SbSeBr (space group P63mc)
functional: HSE06+D3(BJ)
cell volume per atom: 28.2 Å³ per atom

V2S (space group P4/nmm)
functional: LDA
cell volume per atom: 13.2 Å³ per atom

HfMnGe (hafnium manganese germanide) (space group P-62m)
functional: HSE12s
cell volume per atom: 17.5 Å³ per atom

TiNbAl2 (space group Pmn21)
functional: HSE12s
cell volume per atom: 16.2 Å³ per atom

intermetallic Ni3CuPt2 (space group C2/m)
functional: SevenNet-0 (machine-learned potential)
cell volume per atom: 12.8 Å³ per atom

chalcopyrite silver indium diselenide, [110] axis strained uniaxially by -4.5%
functional: r²SCAN
cell volume per atom: 27.7 Å³ per atom
expt.: unstrained AgInSe2 (I-42d): volume 27.27 Å³/atom (diffraction)

copper monosulfide (CuS) (space group Fm-3m)
functional: r²SCAN
cell volume per atom: 14.3 Å³ per atom
expt.: CuS (P63/mmc): volume 17.01 Å³/atom (diffraction)

TaInS2 (tantalum indium sulfide) (space group P-6m2), [0001] axis strained uniaxially by +1.2%
functional: PBEsol
cell volume per atom: 20.5 Å³ per atom